Compound, Symmetry, Functional, Mean atomic volume [A^3/atom], experiment
NiV2Se4, P-3m1, r2SCAN+rVV10, 17.9, NiV2Se4 (C2/m): volume 17.41 Å³/atom (diffraction)